Relaxed structures from a DFT study of Bi on Si's site in Si2CN4 (Aea2)

They can include metastable forms and reference structures, such as a clean host or a free molecule. Learned potentials proposed many of the starting structures, and made any amorphous part.

A periodic cell (BiC12N48Si23, charge -2, net moment 1 μB), relaxed in HSE06:
84
Lattice="10.9346 0 0 5.4673 -6.963 -7.2743 5.4673 6.963 -7.2743" pbc="T T T"
C 16.369 0.052 -14.385
C 10.866 -0.494 -13.266
N 10.83 0.357 -12.447
N 13.771 -1.117 -11.951
N 19.195 -1.223 -11.901
C 19.03 -0.033 -11.927
N 18.793 1.142 -11.903
C 13.711 0.082 -11.848
N 13.677 1.269 -11.688
Si 7.659 -4.139 -9.753
Si 13.145 -4.09 -9.741
Si 10.39 -2.793 -9.738
Si 15.885 -2.788 -9.743
Si 11.511 2.828 -9.72
Si 16.947 2.858 -9.726
Si 8.762 4.124 -9.73
Si 14.237 4.194 -9.693
N 10.72 -1.15 -9.508
N 16.216 -1.14 -9.468
C 10.944 0.027 -9.495
C 16.399 0.041 -9.495
N 16.577 1.229 -9.467
N 11.165 1.203 -9.386
N 17.066 -3.816 -9.17
N 11.635 -3.729 -8.989
N 8.901 -3.207 -8.985
N 14.355 -3.132 -8.994
N 7.53 3.188 -8.968
N 13.016 3.211 -8.957
N 10.273 3.784 -8.969
N 15.751 3.825 -8.957
Bi 16.493 -5.116 -7.441
Si 11.466 -4.086 -7.311
Si 8.712 -2.866 -7.283
Si 14.229 -2.823 -7.288
Si 7.698 2.8 -7.298
Si 13.148 2.832 -7.289
Si 15.927 4.148 -7.273
Si 10.408 4.179 -7.306
N 11.039 -5.72 -7.104
N 8.361 -1.189 -7.144
N 13.8 -1.183 -7.075
C 8.256 -0.002 -7.124
C 13.638 0.002 -7.073
N 8.165 1.2 -7.06
N 10.761 5.823 -7.077
N 13.466 1.191 -7.021
N 5.454 5.725 -7.005
N 12.982 -3.79 -6.557
N 10.306 -3.074 -6.565
N 6.164 3.071 -6.557
N 8.883 3.828 -6.569
N 14.389 3.769 -6.558
N 7.641 -3.826 -6.489
N 15.679 -3.206 -6.526
N 11.636 3.236 -6.549
Si 13.141 -4.155 -4.88
Si 7.738 -4.096 -4.872
Si 4.97 -2.869 -4.904
Si 10.429 -2.748 -4.879
Si 6.012 2.792 -4.871
Si 11.455 2.888 -4.866
Si 14.208 4.138 -4.895
Si 8.716 4.23 -4.902
C 10.915 0.078 -4.653
N 5.264 -1.197 -4.634
N 10.835 -1.117 -4.622
C 5.468 -0.019 -4.615
N 10.987 1.275 -4.633
N 5.664 1.169 -4.537
N 13.018 3.138 -4.18
N 10.242 3.909 -4.175
N 6.218 -3.742 -4.094
N 11.645 -3.72 -4.121
N 3.461 -3.258 -4.106
N 8.936 -3.083 -4.088
N 7.522 3.223 -4.144
N 4.793 3.792 -4.144
N 2.958 -1.195 -2.254
C 2.746 -0.014 -2.266
N 8.005 1.223 -2.257
C 8.195 0.04 -2.213
N 2.529 1.163 -2.233
N 8.373 -1.143 -2.123

A periodic cell (BiC12N48Si23, charge -3), relaxed in HSE06:
84
Lattice="10.9346 0 0 5.4673 -6.963 -7.2743 5.4673 6.963 -7.2743" pbc="T T T"
C 16.39 0.064 -14.406
C 10.941 -0.671 -13.239
N 11.12 -0.051 -12.258
N 19.174 -1.192 -11.974
C 19.068 0.004 -11.969
N 13.99 -1.033 -11.905
C 13.765 0.15 -11.855
N 18.901 1.189 -11.914
N 13.627 1.336 -11.73
Si 7.708 -4.264 -9.823
Si 13.159 -4.045 -9.724
Si 15.938 -2.91 -9.696
Si 10.355 -2.78 -9.724
Si 16.905 2.771 -9.729
Si 11.44 2.857 -9.747
Si 8.682 4.125 -9.697
Si 14.199 4.212 -9.706
N 16.401 -1.267 -9.458
N 10.582 -1.123 -9.457
C 16.469 -0.073 -9.492
C 10.869 0.042 -9.495
N 16.542 1.133 -9.484
N 11.137 1.212 -9.423
N 17.094 -4.033 -9.241
N 11.638 -3.684 -8.98
N 8.874 -3.266 -8.981
N 14.399 -3.154 -8.959
N 7.479 3.131 -8.953
N 12.946 3.263 -8.983
N 10.2 3.772 -8.955
N 15.698 3.75 -8.982
Bi 6.113 -5.352 -7.425
N 13.322 -1.147 -7.446
Si 11.483 -4.061 -7.302
Si 8.676 -2.878 -7.301
Si 14.191 -2.657 -7.288
C 13.384 0.034 -7.268
Si 7.664 2.807 -7.269
Si 13.1 2.853 -7.316
Si 15.877 4.143 -7.311
Si 10.365 4.197 -7.308
N 8.385 -1.184 -7.151
N 11.117 -5.716 -7.111
C 8.234 -0.002 -7.096
N 13.428 1.222 -7.059
N 10.74 5.84 -7.116
N 16.213 5.757 -7.1
N 8.108 1.197 -6.998
N 10.251 -3.124 -6.555
N 11.594 3.256 -6.562
N 14.353 3.76 -6.581
N 7.529 -3.759 -6.485
N 12.989 -3.723 -6.545
N 15.583 -2.5 -6.464
N 6.138 3.126 -6.539
N 8.85 3.852 -6.546
Si 13.139 -4.119 -4.884
Si 7.642 -4.031 -4.858
Si 10.402 -2.777 -4.874
Si 4.881 -2.647 -4.862
Si 6.005 2.86 -4.85
Si 11.45 2.875 -4.884
Si 14.183 4.161 -4.926
Si 8.742 4.275 -4.869
C 10.95 0.037 -4.69
N 11.03 1.231 -4.722
N 10.866 -1.161 -4.618
N 5.749 1.227 -4.535
C 5.483 0.064 -4.375
N 5.243 -1.09 -4.151
N 12.997 3.18 -4.215
N 11.6 -3.788 -4.127
N 6.116 -3.682 -4.118
N 3.396 -3.192 -4.074
N 8.877 -3.04 -4.11
N 7.502 3.329 -4.116
N 4.754 3.815 -4.133
N 10.236 3.84 -4.144
N 2.895 1.109 -2.715
C 2.849 -0.054 -2.425
N 8.009 1.25 -2.292
C 8.217 0.071 -2.222
N 2.812 -1.219 -2.119
N 8.418 -1.109 -2.12

A periodic cell (BiC12N48Si23, net moment 1 μB), relaxed in HSE06 with forces of up to 0.12 eV/Å left:
84
Lattice="10.9346 0 0 5.4673 -6.963 -7.2743 5.4673 6.963 -7.2743" pbc="T T T"
C 16.369 0.033 -14.371
C 10.926 -0.575 -13.295
N 10.934 0.207 -12.39
N 13.792 -1.156 -11.988
N 19.188 -1.208 -11.906
C 19.055 -0.013 -11.936
N 18.912 1.176 -11.937
C 13.721 0.034 -11.848
N 13.63 1.221 -11.676
Si 7.68 -4.133 -9.786
Si 15.874 -2.756 -9.764
Si 13.162 -4.11 -9.728
Si 10.413 -2.785 -9.733
Si 11.48 2.831 -9.728
Si 16.958 2.847 -9.748
Si 8.746 4.157 -9.728
Si 14.22 4.186 -9.723
N 10.725 -1.15 -9.454
N 16.128 -1.111 -9.507
C 10.928 0.032 -9.457
C 16.381 0.056 -9.51
N 16.625 1.228 -9.459
N 11.126 1.214 -9.387
N 17.116 -3.709 -9.145
N 11.645 -3.746 -8.995
N 8.915 -3.221 -8.998
N 14.386 -3.166 -8.973
N 7.524 3.205 -8.974
N 12.995 3.221 -8.986
N 10.262 3.812 -8.987
N 15.734 3.793 -8.982
Bi 5.823 -4.779 -7.34
Si 11.466 -4.113 -7.319
Si 8.714 -2.883 -7.31
Si 14.19 -2.767 -7.298
Si 7.705 2.766 -7.32
Si 13.136 2.849 -7.315
Si 15.896 4.039 -7.308
Si 10.404 4.172 -7.314
N 11.075 -5.744 -7.095
N 8.253 -1.259 -7.077
N 13.73 -1.152 -7.105
C 8.172 -0.064 -7.113
C 13.631 0.04 -7.096
N 8.085 1.137 -7.103
N 5.448 5.707 -7.053
N 10.721 5.811 -7.052
N 13.525 1.234 -7.037
N 12.981 -3.773 -6.568
N 10.269 -3.125 -6.571
N 11.636 3.227 -6.564
N 8.893 3.768 -6.573
N 14.376 3.809 -6.574
N 7.637 -3.942 -6.514
N 15.662 -3.104 -6.518
N 6.183 3.11 -6.549
Si 13.144 -4.13 -4.892
Si 4.946 -2.807 -4.87
Si 10.422 -2.766 -4.896
Si 6.016 2.813 -4.853
Si 11.464 2.858 -4.89
Si 8.735 4.177 -4.911
Si 14.206 4.155 -4.895
Si 7.73 -4.146 -4.833
C 10.92 0.052 -4.668
N 5.296 -1.173 -4.559
N 10.809 -1.141 -4.643
C 5.467 0.011 -4.58
N 11.022 1.247 -4.638
N 5.633 1.202 -4.542
N 13.032 3.12 -4.198
N 4.802 3.834 -4.152
N 10.256 3.868 -4.174
N 6.183 -3.778 -4.13
N 11.637 -3.741 -4.141
N 3.436 -3.2 -4.11
N 8.915 -3.108 -4.122
N 7.535 3.202 -4.133
N 2.924 -1.159 -2.241
C 2.678 0.01 -2.2
C 8.241 0.037 -2.195
N 8.09 1.227 -2.176
N 8.406 -1.149 -2.148
N 2.404 1.181 -2.093

A periodic cell (BiC12N48Si23, net moment 1 μB), relaxed in HSE06:
84
Lattice="10.9346 0 0 5.4673 -6.963 -7.2743 5.4673 6.963 -7.2743" pbc="T T T"
C 16.351 0.025 -14.356
C 10.998 -0.429 -13.599
N 10.979 0.6 -12.951
N 13.727 -1.17 -11.963
N 19.311 -1.182 -11.913
C 19.101 0.001 -11.928
N 18.876 1.177 -11.903
C 13.693 0.023 -11.823
N 13.656 1.211 -11.64
Si 7.685 -4.138 -9.788
Si 15.845 -2.732 -9.772
Si 13.165 -4.132 -9.715
Si 10.419 -2.81 -9.735
Si 11.475 2.825 -9.719
Si 16.96 2.853 -9.747
Si 8.738 4.152 -9.71
Si 14.215 4.169 -9.711
N 10.712 -1.166 -9.48
N 16.068 -1.091 -9.494
C 10.921 0.015 -9.483
C 16.37 0.065 -9.514
N 16.662 1.223 -9.479
N 11.122 1.196 -9.426
N 17.129 -3.644 -9.154
N 11.653 -3.752 -8.979
N 8.926 -3.253 -8.988
N 14.385 -3.178 -8.958
N 7.514 3.21 -8.955
N 12.986 3.21 -8.973
N 10.252 3.797 -8.972
N 15.723 3.762 -8.975
Bi 5.8 -4.708 -7.331
Si 11.466 -4.124 -7.306
Si 8.714 -2.904 -7.304
Si 14.169 -2.763 -7.29
Si 7.697 2.733 -7.308
Si 13.132 2.851 -7.301
Si 15.919 3.995 -7.297
Si 10.384 4.164 -7.3
N 11.075 -5.754 -7.083
N 8.232 -1.288 -7.081
N 13.697 -1.158 -7.096
C 8.192 -0.089 -7.132
C 13.605 0.036 -7.086
N 8.153 1.113 -7.141
N 13.5 1.228 -7.025
N 5.611 5.554 -7.024
N 10.683 5.807 -7.036
N 12.981 -3.782 -6.556
N 10.264 -3.138 -6.563
N 11.628 3.234 -6.555
N 8.874 3.752 -6.561
N 14.384 3.789 -6.568
N 7.628 -3.96 -6.501
N 15.649 -3.074 -6.496
N 6.157 2.975 -6.543
Si 13.136 -4.133 -4.879
Si 10.411 -2.76 -4.89
Si 11.46 2.873 -4.882
Si 8.71 4.173 -4.904
Si 14.234 4.157 -4.898
Si 7.729 -4.169 -4.812
Si 4.939 -2.815 -4.835
Si 6.02 2.764 -4.838
N 10.774 -1.124 -4.657
C 10.907 0.067 -4.66
N 11.033 1.259 -4.609
N 5.292 -1.191 -4.526
C 5.47 -0.011 -4.508
N 5.643 1.175 -4.421
N 13.027 3.156 -4.191
N 10.244 3.884 -4.176
N 6.184 -3.779 -4.116
N 11.635 -3.717 -4.133
N 3.429 -3.211 -4.092
N 8.908 -3.113 -4.115
N 7.539 3.171 -4.122
N 4.813 3.797 -4.146
N 2.936 -1.153 -2.242
C 2.655 0.006 -2.202
C 8.248 0.024 -2.172
N 8.404 -1.163 -2.144
N 2.341 1.17 -2.101
N 8.109 1.216 -2.133

A periodic cell (BiC12N48Si23, charge +1), relaxed in DD-RSH-CAM with forces of up to 0.37 eV/Å left:
84
Lattice="10.9346 0 0 5.4673 -6.963 -7.2743 5.4673 6.963 -7.2743" pbc="T T T"
C 16.371 0.02 -14.36
C 10.842 -0.251 -14.061
N 10.803 0.877 -13.58
N 19.354 -1.171 -11.961
N 13.793 -1.168 -11.93
C 13.668 0.014 -11.858
C 19.134 0.002 -11.946
N 18.914 1.17 -11.898
N 13.536 1.196 -11.747
Si 7.744 -4.181 -9.781
Si 15.835 -2.774 -9.765
Si 13.157 -4.156 -9.696
Si 10.428 -2.804 -9.713
Si 11.459 2.824 -9.704
Si 16.956 2.791 -9.728
Si 8.717 4.128 -9.675
Si 14.224 4.154 -9.677
N 10.722 -1.163 -9.478
C 10.928 0.012 -9.504
C 16.433 -0.013 -9.504
N 16.678 1.145 -9.517
N 11.132 1.185 -9.486
N 16.192 -1.181 -9.439
N 17.102 -3.803 -9.181
N 8.926 -3.237 -8.955
N 12.958 3.233 -8.956
N 11.659 -3.745 -8.949
N 14.403 -3.228 -8.921
N 7.495 3.187 -8.927
N 15.706 3.669 -8.947
N 10.229 3.765 -8.944
Bi 5.9 -4.377 -7.257
Si 11.483 -4.144 -7.282
Si 8.803 -2.825 -7.288
Si 14.124 -2.745 -7.283
Si 7.694 2.767 -7.273
Si 13.111 2.846 -7.292
Si 15.885 3.955 -7.288
Si 10.389 4.168 -7.283
N 11.104 -5.769 -7.065
N 8.343 -1.226 -7.071
N 13.682 -1.15 -7.129
C 8.223 -0.039 -7.098
C 13.56 0.035 -7.12
N 8.096 1.143 -7.084
N 13.424 1.211 -7.072
N 5.386 5.594 -7.119
N 10.694 5.811 -7.066
N 7.684 -3.839 -6.451
N 12.986 -3.779 -6.524
N 10.296 -3.157 -6.521
N 6.176 3.065 -6.504
N 11.629 3.248 -6.525
N 14.381 3.726 -6.528
N 8.882 3.768 -6.535
N 15.612 -2.993 -6.444
Si 13.144 -4.15 -4.852
Si 11.465 2.845 -4.868
Si 8.714 4.165 -4.878
Si 14.231 4.156 -4.875
Si 7.737 -4.14 -4.764
Si 4.916 -2.763 -4.761
Si 10.437 -2.777 -4.848
Si 6.022 2.794 -4.816
N 10.778 -1.142 -4.623
C 10.942 0.038 -4.648
N 11.106 1.218 -4.623
N 5.251 -1.154 -4.463
C 5.461 0.017 -4.503
N 5.667 1.187 -4.483
N 6.179 -3.749 -4.107
N 11.647 -3.748 -4.102
N 3.423 -3.217 -4.057
N 8.935 -3.145 -4.071
N 7.526 3.2 -4.085
N 13.008 3.187 -4.147
N 4.796 3.778 -4.109
N 10.234 3.823 -4.144
N 2.913 -1.181 -2.201
C 2.698 -0.018 -2.176
C 8.262 0.003 -2.184
N 8.06 1.179 -2.178
N 8.485 -1.166 -2.135
N 2.454 1.157 -2.087

A periodic cell (BiC12N48Si23, net moment 1 μB), relaxed in DD-RSH-CAM with forces of up to 0.13 eV/Å left:
84
Lattice="10.9346 0 0 5.4673 -6.963 -7.2743 5.4673 6.963 -7.2743" pbc="T T T"
C 16.363 0.024 -14.376
C 10.967 -0.453 -13.611
N 10.982 0.562 -12.95
N 13.78 -1.156 -11.96
N 19.34 -1.172 -11.967
C 19.118 0.002 -11.964
C 13.7 0.031 -11.854
N 18.887 1.169 -11.933
N 13.62 1.214 -11.71
Si 7.689 -4.126 -9.776
Si 15.852 -2.753 -9.758
Si 13.161 -4.13 -9.704
Si 10.42 -2.803 -9.723
Si 11.464 2.832 -9.714
Si 16.954 2.829 -9.732
Si 8.724 4.155 -9.695
Si 14.213 4.168 -9.693
N 10.714 -1.153 -9.517
N 16.074 -1.105 -9.527
C 10.926 0.021 -9.517
C 16.38 0.042 -9.537
N 11.135 1.193 -9.467
N 16.681 1.191 -9.503
N 17.136 -3.654 -9.138
N 11.657 -3.736 -8.96
N 8.931 -3.242 -8.972
N 12.963 3.238 -8.958
N 15.706 3.718 -8.953
N 10.231 3.777 -8.955
N 14.397 -3.208 -8.937
N 7.498 3.219 -8.936
Bi 5.81 -4.662 -7.31
Si 11.466 -4.127 -7.294
Si 8.729 -2.88 -7.293
Si 14.163 -2.763 -7.279
Si 7.696 2.749 -7.292
Si 13.111 2.842 -7.297
Si 15.901 3.956 -7.284
Si 10.38 4.169 -7.292
N 11.107 -5.767 -7.102
N 8.323 -1.247 -7.09
N 13.706 -1.153 -7.133
C 8.227 -0.061 -7.133
C 13.576 0.028 -7.123
N 8.136 1.13 -7.138
N 13.435 1.208 -7.072
N 10.68 5.815 -7.065
N 5.545 5.533 -7.017
N 7.614 -3.885 -6.479
N 12.969 -3.764 -6.535
N 10.257 -3.167 -6.536
N 15.626 -3.073 -6.469
N 6.164 2.995 -6.519
N 11.624 3.25 -6.537
N 14.382 3.736 -6.547
N 8.874 3.761 -6.542
Si 13.134 -4.138 -4.865
Si 10.415 -2.769 -4.871
Si 11.459 2.864 -4.872
Si 8.712 4.177 -4.886
Si 14.227 4.152 -4.891
Si 7.724 -4.144 -4.806
Si 4.924 -2.799 -4.819
Si 6.019 2.77 -4.821
N 10.764 -1.128 -4.665
C 10.927 0.053 -4.673
N 11.088 1.233 -4.635
N 5.254 -1.172 -4.518
C 5.466 -0.004 -4.515
N 5.676 1.168 -4.448
N 13.01 3.187 -4.17
N 10.229 3.84 -4.152
N 6.183 -3.75 -4.104
N 11.638 -3.721 -4.11
N 3.425 -3.221 -4.071
N 8.918 -3.129 -4.088
N 7.523 3.202 -4.1
N 4.796 3.778 -4.127
N 8.457 -1.151 -2.15
N 2.927 -1.149 -2.236
C 2.671 0.011 -2.216
C 8.253 0.022 -2.193
N 8.067 1.201 -2.179
N 2.39 1.177 -2.14

A periodic cell (BiC12N48Si23, charge -1), relaxed in DD-RSH-CAM with forces of up to 0.10 eV/Å left:
84
Lattice="10.9346 0 0 5.4673 -6.963 -7.2743 5.4673 6.963 -7.2743" pbc="T T T"
C 16.37 0.023 -14.385
C 10.923 -0.447 -13.418
N 11.003 0.456 -12.668
N 13.808 -1.148 -11.978
C 19.099 -0.006 -11.955
N 19.291 -1.185 -11.935
C 13.718 0.035 -11.852
N 18.862 1.162 -11.936
N 13.663 1.217 -11.681
Si 7.677 -4.098 -9.775
Si 15.878 -2.748 -9.755
Si 13.166 -4.119 -9.713
Si 10.42 -2.795 -9.728
Si 11.477 2.833 -9.71
Si 16.948 2.858 -9.72
Si 8.736 4.165 -9.702
Si 14.221 4.173 -9.697
N 10.721 -1.147 -9.511
N 16.051 -1.08 -9.545
C 10.932 0.027 -9.514
C 16.36 0.067 -9.536
N 16.661 1.218 -9.485
N 11.138 1.199 -9.439
N 17.149 -3.623 -9.131
N 11.661 -3.725 -8.963
N 8.938 -3.235 -8.969
N 12.98 3.228 -8.953
N 10.245 3.79 -8.955
N 15.716 3.767 -8.951
N 14.401 -3.198 -8.947
N 7.509 3.231 -8.944
Bi 5.806 -4.806 -7.334
Si 11.469 -4.121 -7.298
Si 8.714 -2.889 -7.287
Si 14.193 -2.789 -7.277
Si 7.682 2.769 -7.297
Si 13.136 2.836 -7.29
Si 15.911 4.106 -7.275
Si 10.394 4.162 -7.288
N 11.099 -5.765 -7.122
N 8.306 -1.246 -7.084
N 13.766 -1.164 -7.115
C 8.196 -0.059 -7.127
C 13.61 0.015 -7.113
N 8.089 1.132 -7.132
N 13.442 1.193 -7.068
N 5.384 5.691 -7.062
N 10.701 5.812 -7.065
N 7.612 -3.91 -6.483
N 12.97 -3.765 -6.537
N 10.262 -3.161 -6.543
N 15.638 -3.147 -6.476
N 6.171 3.076 -6.533
N 11.634 3.237 -6.541
N 8.89 3.749 -6.547
N 14.387 3.735 -6.547
Si 13.143 -4.14 -4.865
Si 10.419 -2.775 -4.874
Si 6.018 2.793 -4.851
Si 11.467 2.867 -4.87
Si 8.722 4.181 -4.894
Si 14.227 4.151 -4.899
Si 7.728 -4.154 -4.811
Si 4.937 -2.823 -4.844
N 10.768 -1.129 -4.678
C 10.924 0.052 -4.681
N 5.257 -1.174 -4.59
C 5.471 -0.005 -4.583
N 11.076 1.234 -4.642
N 5.684 1.169 -4.522
N 13.023 3.168 -4.181
N 10.235 3.843 -4.155
N 6.198 -3.74 -4.092
N 11.649 -3.713 -4.109
N 3.438 -3.222 -4.073
N 8.927 -3.133 -4.092
N 7.523 3.214 -4.108
N 4.795 3.776 -4.125
N 2.954 -1.134 -2.259
N 8.388 -1.151 -2.197
C 2.687 0.026 -2.231
C 8.222 0.026 -2.214
N 2.405 1.19 -2.156
N 8.058 1.209 -2.187

A periodic cell (BiC12N48Si23, charge -2, net moment 1 μB), relaxed in DD-RSH-CAM:
84
Lattice="10.9346 0 0 5.4673 -6.963 -7.2743 5.4673 6.963 -7.2743" pbc="T T T"
C 16.381 0.042 -14.399
C 10.85 -0.525 -13.302
N 10.846 0.316 -12.489
N 13.813 -1.11 -11.959
C 19.055 -0.027 -11.954
N 19.225 -1.208 -11.937
C 13.705 0.082 -11.882
N 18.818 1.142 -11.931
N 13.635 1.262 -11.754
Si 7.664 -4.126 -9.742
Si 13.148 -4.097 -9.728
Si 10.397 -2.792 -9.73
Si 15.883 -2.79 -9.742
Si 11.497 2.833 -9.714
Si 16.945 2.848 -9.716
Si 8.75 4.137 -9.712
Si 14.234 4.185 -9.679
N 10.715 -1.143 -9.53
N 16.188 -1.134 -9.5
C 10.946 0.026 -9.524
C 16.404 0.034 -9.518
N 16.617 1.208 -9.491
N 11.177 1.194 -9.431
N 17.081 -3.783 -9.152
N 11.646 -3.715 -8.97
N 8.918 -3.215 -8.966
N 14.366 -3.155 -8.973
N 7.511 3.216 -8.949
N 12.99 3.235 -8.939
N 10.252 3.768 -8.949
N 15.729 3.771 -8.935
Bi 16.502 -5.058 -7.414
Si 11.472 -4.097 -7.299
Si 8.733 -2.842 -7.271
Si 14.215 -2.814 -7.277
Si 7.693 2.807 -7.289
Si 13.132 2.828 -7.28
Si 15.91 4.109 -7.26
Si 10.398 4.176 -7.291
N 8.443 -1.155 -7.168
N 11.084 -5.742 -7.12
N 13.8 -1.171 -7.103
C 8.288 0.017 -7.145
C 13.615 0.003 -7.102
N 8.151 1.206 -7.085
N 13.419 1.18 -7.059
N 10.742 5.824 -7.097
N 5.398 5.685 -7.021
N 12.975 -3.773 -6.538
N 7.629 -3.729 -6.458
N 15.649 -3.194 -6.495
N 10.306 -3.111 -6.544
N 6.171 3.076 -6.536
N 11.631 3.247 -6.531
N 14.386 3.722 -6.535
N 8.883 3.816 -6.55
Si 13.147 -4.152 -4.867
Si 7.73 -4.076 -4.864
Si 4.956 -2.851 -4.882
Si 10.429 -2.765 -4.864
Si 6.013 2.792 -4.858
Si 11.455 2.88 -4.856
Si 14.207 4.136 -4.887
Si 8.714 4.227 -4.889
C 10.927 0.062 -4.665
N 5.242 -1.178 -4.626
N 10.806 -1.123 -4.639
C 5.466 -0.012 -4.612
N 11.044 1.248 -4.649
N 5.685 1.164 -4.546
N 13.005 3.168 -4.159
N 10.225 3.866 -4.157
N 6.211 -3.719 -4.08
N 11.656 -3.716 -4.104
N 3.457 -3.254 -4.081
N 8.95 -3.118 -4.061
N 7.509 3.243 -4.121
N 4.783 3.77 -4.127
N 2.97 -1.174 -2.256
C 2.744 -0.002 -2.27
N 7.992 1.21 -2.265
N 8.411 -1.135 -2.153
C 8.207 0.038 -2.225
N 2.515 1.166 -2.246

A periodic cell (BiC12N48Si23, charge -3), relaxed in DD-RSH-CAM:
84
Lattice="10.9346 0 0 5.4673 -6.963 -7.2743 5.4673 6.963 -7.2743" pbc="T T T"
C 16.385 0.06 -14.415
C 10.942 -0.7 -13.28
N 11.135 -0.095 -12.307
N 19.21 -1.179 -12.002
C 19.08 0.006 -11.994
N 13.991 -1.039 -11.917
C 13.747 0.134 -11.879
N 18.889 1.181 -11.942
N 13.589 1.311 -11.776
Si 7.709 -4.234 -9.808
Si 13.159 -4.056 -9.713
Si 15.928 -2.9 -9.688
Si 10.367 -2.778 -9.719
Si 16.909 2.779 -9.72
Si 11.436 2.862 -9.737
Si 8.687 4.133 -9.687
Si 14.2 4.203 -9.693
N 16.339 -1.241 -9.48
N 10.607 -1.118 -9.485
C 16.456 -0.06 -9.512
C 10.885 0.042 -9.527
N 16.58 1.133 -9.51
N 11.146 1.207 -9.467
N 17.109 -3.978 -9.213
N 11.644 -3.681 -8.965
N 8.892 -3.256 -8.965
N 12.932 3.279 -8.962
N 15.684 3.718 -8.962
N 14.398 -3.173 -8.943
N 7.469 3.167 -8.937
N 10.195 3.762 -8.935
Bi 6.139 -5.302 -7.412
N 13.357 -1.138 -7.441
Si 11.481 -4.071 -7.293
Si 8.694 -2.864 -7.288
Si 14.179 -2.664 -7.278
C 13.379 0.036 -7.276
Si 7.662 2.808 -7.265
Si 13.09 2.855 -7.302
Si 15.872 4.111 -7.298
Si 10.36 4.198 -7.293
N 8.426 -1.168 -7.158
N 11.133 -5.732 -7.124
C 8.248 0.003 -7.114
N 13.378 1.22 -7.086
N 16.192 5.717 -7.12
N 10.715 5.847 -7.126
N 8.093 1.191 -7.033
N 14.357 3.727 -6.56
N 7.545 -3.722 -6.461
N 12.975 -3.716 -6.53
N 10.255 -3.143 -6.538
N 6.148 3.124 -6.521
N 11.597 3.277 -6.54
N 8.853 3.834 -6.529
N 15.55 -2.537 -6.434
Si 13.143 -4.119 -4.874
Si 10.406 -2.779 -4.863
Si 11.451 2.881 -4.867
Si 14.189 4.16 -4.917
Si 8.736 4.265 -4.858
Si 7.65 -4.029 -4.845
Si 4.877 -2.653 -4.845
Si 6.004 2.854 -4.838
C 10.947 0.042 -4.699
N 11.071 1.225 -4.72
N 10.819 -1.145 -4.643
N 5.753 1.223 -4.534
C 5.477 0.068 -4.389
N 5.226 -1.077 -4.184
N 12.99 3.209 -4.194
N 11.617 -3.76 -4.106
N 6.131 -3.663 -4.1
N 3.405 -3.214 -4.053
N 8.899 -3.079 -4.084
N 7.495 3.327 -4.1
N 4.752 3.802 -4.119
N 10.221 3.822 -4.125
N 2.845 1.124 -2.705
C 2.841 -0.036 -2.437
N 7.997 1.236 -2.289
N 2.847 -1.201 -2.16
N 8.434 -1.106 -2.162
C 8.219 0.066 -2.238

A periodic cell (BiC12N48Si23, net moment 1 μB), relaxed in DD-RSH-CAM with forces of up to 0.12 eV/Å left:
84
Lattice="10.9346 0 0 5.4673 -6.963 -7.2743 5.4673 6.963 -7.2743" pbc="T T T"
C 16.378 0.032 -14.39
C 10.914 -0.61 -13.334
N 10.953 0.158 -12.43
N 19.23 -1.192 -11.952
N 13.834 -1.143 -11.976
C 19.074 -0.007 -11.965
N 18.913 1.173 -11.957
C 13.72 0.042 -11.878
N 13.596 1.222 -11.752
Si 7.686 -4.125 -9.771
Si 15.871 -2.768 -9.754
Si 13.16 -4.115 -9.715
Si 10.416 -2.782 -9.726
Si 11.469 2.837 -9.723
Si 16.956 2.828 -9.736
Si 8.731 4.16 -9.71
Si 14.217 4.179 -9.704
N 10.716 -1.14 -9.489
N 16.12 -1.118 -9.533
C 10.931 0.033 -9.496
C 16.393 0.037 -9.536
N 16.661 1.196 -9.496
N 11.144 1.205 -9.439
N 17.128 -3.693 -9.129
N 11.654 -3.726 -8.973
N 8.925 -3.222 -8.98
N 12.969 3.247 -8.968
N 15.711 3.732 -8.96
N 10.238 3.787 -8.966
N 14.397 -3.198 -8.949
N 7.505 3.223 -8.95
Bi 5.834 -4.715 -7.321
Si 11.471 -4.116 -7.305
Si 8.734 -2.859 -7.3
Si 14.18 -2.763 -7.288
Si 7.702 2.778 -7.302
Si 13.114 2.845 -7.308
Si 15.88 3.99 -7.296
Si 10.395 4.177 -7.303
N 11.111 -5.757 -7.112
N 8.342 -1.219 -7.096
N 13.732 -1.145 -7.141
C 8.213 -0.037 -7.125
C 13.599 0.035 -7.13
N 8.084 1.151 -7.114
N 13.458 1.217 -7.079
N 5.401 5.668 -7.074
N 10.706 5.821 -7.081
N 8.891 3.773 -6.551
N 14.373 3.758 -6.551
N 7.618 -3.855 -6.49
N 12.972 -3.753 -6.546
N 10.266 -3.154 -6.547
N 15.639 -3.088 -6.487
N 6.184 3.106 -6.527
N 11.629 3.247 -6.544
Si 13.142 -4.13 -4.878
Si 10.424 -2.774 -4.88
Si 11.463 2.852 -4.879
Si 8.733 4.182 -4.891
Si 14.202 4.152 -4.885
Si 7.726 -4.121 -4.825
Si 4.931 -2.789 -4.845
Si 6.017 2.81 -4.835
N 10.784 -1.14 -4.657
C 10.933 0.042 -4.681
N 11.078 1.224 -4.658
C 5.465 0.017 -4.57
N 5.263 -1.154 -4.546
N 5.664 1.194 -4.539
N 13.012 3.159 -4.172
N 10.241 3.829 -4.152
N 6.182 -3.749 -4.117
N 11.643 -3.732 -4.118
N 3.431 -3.209 -4.086
N 8.926 -3.126 -4.095
N 7.523 3.227 -4.111
N 4.788 3.809 -4.135
N 2.927 -1.15 -2.239
N 8.458 -1.141 -2.158
C 2.687 0.014 -2.214
C 8.249 0.032 -2.211
N 8.055 1.209 -2.209
N 2.425 1.181 -2.13
